CrTaO₄ (Cmmm), in the CrVO₄ lattice; PBE; calculated bandgap: 0.00 eV [experiment: unstrained CrTaO4 (alloy, P42/mnm): band gap = 2.82 eV (UV-vis diffuse reflectance)]
PbSi₃C₄ (P3m1), [112̄0] axis strained uniaxially by +1.5%; r²SCAN0; calculated bandgap: 1.83 eV
Mg₂ZnSTe₂ (P3m1); HSE06@PBE; calculated bandgap: 1.29 eV
SrSc₂TiO₆ (R32); WC; calculated bandgap: 2.24 eV